First-principles data

| Formula | Symmetry | experimental value | Method | Result |
|---|---|---|---|---|
| MnFeSe₂ | Pccm | - | r²SCAN+rVV10 | E_form -0.58 eV/atom |
| Na₂PtSe₂ | Cmc2₁ | - | HSE06 hybrid DFT | theoretical band gap 1.83 eV |
| KMo₃S₃ | P6₃/m | - | a Pourbaix diagram (r²SCAN, with tabulated energies of ions and oxides) | fraction of non-O, non-H atoms dissolved or released as gas at pH 0 and 0 V 36 %; volume ratio of oxygen-containing solid products to the parent phase at pH 0 and 0 V 0.0; Pourbaix decomposition energy at pH 0 and 0 V 0.49 eV/atom |
| Y₂Os₃B₅ | C2 | - | DFT (PBE) | magnetization M 0.00 μB per atom |
| MnSnO₄ | I4₁md | - | r²SCAN+rVV10 | magnetization M 0.00 μB per atom |
| Ca₂MgP₂ | Cmc2₁ | - | r2SCAN meta-GGA | E_form -1.25 eV/atom |
| Eu₄O₃Cl₂ | P3̄m1 | - | DFT (PBE) | density 6.09 g/cc; E_hull (compound itself excluded from the hull) 14 meV atom⁻¹; cohesive energy per atom 4.89 eV/atom; total density of states (TDOS) at EF 1.32 per eV per atom |
| ScNi₂Al | P6₃/mmc | - | r2SCAN meta-GGA | E_form -0.58 eV/atom |
| Sr₂Mg(BO₃)₂ | C2/m | - | r2SCAN meta-GGA | shear modulus of elasticity 55 GPa; modulus of elasticity in tension 142 GPa |
| K2ReH6 | Fm-3m | - | DFT (PBE) | magnetization M 0.00 μB per atom |
| PuPdSn | P-62m | - | DFT (PBE) | density 11.41 g/cc; E_hull (compound itself excluded from the hull) 17 meV atom⁻¹; cohesive energy per atom 4.01 eV/atom; total density of states (TDOS) at EF 2.74 per eV per atom |
| CsLuO₂ | P6₃/mmc | - | HSE06 hybrid DFT | theoretical smallest valence-to-conduction band separation at the same k-point 4.46 eV |
| Ba₂EuTaO₆ | R3̄ | - | r2SCAN meta-GGA | highest magnetic moment on any atom 5.92 μB; magnetic polarization J 0.00 T; magnetic energy difference ΔE = E_other − EFM (lowest-energy other order) -7 meV per magnetic atom |
| Fe₄Co₂BP₂ | Amm2 | - | r2SCAN meta-GGA | E_form -0.30 eV/atom |
| Cd₃SbI₃ | Pm | - | HSE06 hybrid DFT | theoretical smallest valence-to-conduction band separation at the same k-point 1.53 eV |
| lithium beryllium phosphate (LiBePO₄) | I2₁2₁2₁ | - | r2SCAN meta-GGA | magnetization M 0.00 μB per atom |
| Ca₆HfO₈ | Fm3̄m | - | HSE06 hybrid DFT | E_form -3.15 eV/atom |
| molybdenum(V) oxide (Mo₂O₅) | I4₁/amd | - | r2SCAN meta-GGA | E_form -2.04 eV/atom |
| ScHfFe₄ | R3̄m | - | r2SCAN meta-GGA | magnetization M 1.18 μB per atom |
| Tl2PdBr6 | Fm-3m | - | HSE06 hybrid DFT | theoretical smallest valence-to-conduction band separation at the same k-point 1.16 eV |
| sodium rhodanide (NaSCN) | Pnma | - | DD-r²SCANH | theoretical band gap 7.23 eV |
| Mn₄VO₅ | C2/m | - | r²SCAN+U | highest magnetic moment on any atom 4.22 μB; magnetic polarization J 0.00 T; magnetic energy difference ΔE = E_other − EFM (lowest-energy other order) -108 meV per magnetic atom |
| A-site-ordered perovskite CeCu₃Fe₄O₁₂ | - | - | r²SCAN+U | V/N 10.1 Å³/atom |
| SrBiO₂I | Cmcm | volume = 22.80 Å³/atom (diffraction) | DFT (PBE) | V/N 24.0 Å³/atom |